CaCu5-type GdCu₅, (0001) plane strained biaxially by +1%
functional: PBEsol
atomic volume: 15 A^3/atom
measured: unstrained GdCu5 (P6/mmm): volume = 14.96 Å³/atom (diffraction)

AuGaSbCl in R3m, at 1.5 GPa
functional: r2SCAN
atomic volume: 24 A^3/atom

moganite (silicon(IV) oxide), +2% [001] uniaxial strain
functional: non-SCC DFTB (tight binding)
atomic volume: 13 A^3/atom
measured: unstrained SiO2 (C2/c): volume = 12.67 Å³/atom (298 K, diffraction)

Al4P3As in Amm2
functional: GFN1-xTB (tight binding)
atomic volume: 21 A^3/atom